ordered Mg0.4Cd0.6Te [#119]
functional: r2SCAN
formation energy: -0.76 eV/atom

Hf8Al3GaS2 [#1]
functional: r2SCAN
formation energy: -0.73 eV/atom

Mg2AlGa3Te8 [#5]
functional: LDA
remark: doubtful: it includes the strain energy of another functional's geometry
formation energy: -0.44 eV/atom

ordered PdSe1.5S0.5 [#164]
functional: rVV10
formation energy: -0.27 eV/atom

SrN (strontium mononitride) [#12]
functional: HSE06
remark: doubtful: it includes the strain energy of another functional's geometry
formation energy: -0.42 eV/atom

Mg2CdZnSe4 [#8]
functional: r2SCAN
formation energy: -1.12 eV/atom

FrCuAs [C2/m]
functional: r2SCAN+SOC
remark: doubtful: it includes the strain energy of another functional's geometry
formation energy: -0.34 eV/atom

Hf3Ti3CuTe2 [#189]
functional: LDA
remark: doubtful: it includes the strain energy of another functional's geometry
formation energy: -0.35 eV/atom

La3Cu2 [I4/mmm]
functional: r2SCAN
formation energy: -0.10 eV/atom

KAcCl4 [#123]
functional: r2SCAN+D3(BJ)-ATM+SOC
formation energy: -2.73 eV/atom

YbAu3 [#59]
functional: HSE06
remark: doubtful: it includes the strain energy of another functional's geometry
formation energy: -0.51 eV/atom

SnS [I4/m]
functional: PBEsol
formation energy: -0.39 eV/atom
measured: SnS (herzenbergite, Pnma): formation enthalpy = -24 kcal/mol

Pt2Co3Cu3 [#21]
functional: mBEEF
remark: doubtful: the cell isn't fully relaxed
formation energy: -0.10 eV/atom

CuAsO4 [#109]
functional: r2SCAN
remark: doubtful
formation energy: -0.96 eV/atom

Mo2CoB2 [#71]
functional: MACE-MPA-0 (machine-learned potential)
formation energy: -0.51 eV/atom

Hf2CN [#141]
functional: rMS-RPBEl
remark: doubtful: it includes the strain energy of another functional's geometry
formation energy: -1.39 eV/atom

KCO2H [#63]
functional: SCAN
remark: doubtful: it includes the strain energy of another functional's geometry
formation energy: -1.43 eV/atom
measured: formation enthalpy = -679.7 kJ/mol (298.15 K, critically evaluated thermochemical data)

ZrNi8 [#139]
functional: SevenNet-0 (machine-learned potential)
formation energy: -0.17 eV/atom

Co3NiIn12 [Amm2]
functional: PBEsol
formation energy: -0.07 eV/atom

Ta4Te5Se [Pm]
functional: SOGGA
remark: doubtful: it includes the strain energy of another functional's geometry
formation energy: -0.41 eV/atom

Pb2CN2BrCl [#8]
functional: SG4
formation energy: -0.40 eV/atom

ordered ScTe0.375Se0.625 [#44]
functional: OFR2
remark: doubtful: it includes the strain energy of another functional's geometry
formation energy: -1.51 eV/atom

Ca5NbO6 [#12]
functional: r2SCAN
formation energy: -2.87 eV/atom

Mg4In2N [#141]
functional: r2SCAN
formation energy: -0.40 eV/atom

Ba2RaAl3Si3H3 [#146]
functional: r2SCAN
formation energy: -0.51 eV/atom

Pd5Sn [R32]
functional: TM
formation energy: -0.40 eV/atom

CaSc4Pd5 [#123]
functional: r2SCAN+D3(BJ)-ATM
formation energy: -0.90 eV/atom

Pt5Ge [#12]
functional: PET-MAD-S 1.6 (machine-learned potential)
formation energy: -0.21 eV/atom

Hf3Zr2SSe9 [Cm]
functional: r2SCAN+rVV10
remark: doubtful: it includes the strain energy of another functional's geometry
formation energy: -1.58 eV/atom

Co7Ge3Si [#156]
functional: rev-vdW-DF2
remark: doubtful: it includes the strain energy of another functional's geometry
formation energy: -0.18 eV/atom

Ru3GaAl2 [#65]
functional: HSE06
remark: doubtful: it includes the strain energy of another functional's geometry
formation energy: -0.69 eV/atom

ScHfP2 [#141]
functional: r2SCAN-L
remark: doubtful: it includes the strain energy of another functional's geometry
formation energy: -1.51 eV/atom